formula  space group  method  remark  ΔE$_{f}$ [eV per atom]  lab value
orthorhombic AlAs$_{4}$Ga$_{2}$In  Amm2, no. 38  r2SCAN+D3(BJ)-ATM  -  -0.45  -
tetragonal Ag$_{3}$PtSc$_{4}$  P4/mmm, no. 123  r²SCAN  -  -0.55  -
rhombohedral O$_{6}$Ta$_{3}$Zr  R-3, no. 148  r²SCAN  -  -2.87  -
tetragonal Ba$_{2}$HgP$_{2}$  I4/mmm, no. 139  SOGGA  -  -0.78  -
PbSi3Ge4  P3m1  GGA-PBEsol  -  0.16  -
Ga4AlBP6  P3m1  r²SCAN  -  -0.42  -
monoclinic ordered Si$_{0.75}$Ge$_{0.25}$  C2/m, no. 12  PET-MAD-S 1.6 (machine-learned potential)  -  0.02  -
LaPt2Cu2  P4/mmm  HSE  -  -0.71  -
CdBe3S3Se  Pmm2  r2SCAN+D3(BJ)  -  -1.03  -
SrHfNiAs2  I-4m2  r²SCAN  -  -0.99  -
tetragonal AlCoHf$_{4}$  I422, no. 97  HSE  -  -0.07  -
monoclinic Co$_{4}$NiPd  P2/m, no. 10  LDA  doubtful: it includes the strain energy of another functional's geometry  0.09  -
In2PSb  Cm  vdW-DF-cx  -  -0.09  -
tetragonal B$_{4}$InPSb$_{4}$  I-4, no. 82  BEEF-vdW  -  0.37  -
orthorhombic nickel disilicide  Pnnm, no. 58  RPA@r2SCAN  -  -0.11  NiSi2 (Fm-3m): formation enthalpy -87.7 kJ/mol, or -0.303 eV/atom (thermochemical value of Oelsen and Samson-Himmelstjerna)
tetragonal ordered Mg$_{0.75}$Cd$_{0.25}$O  P4/mmm, no. 123  HSE  doubtful: it includes the strain energy of another functional's geometry  -2.29  -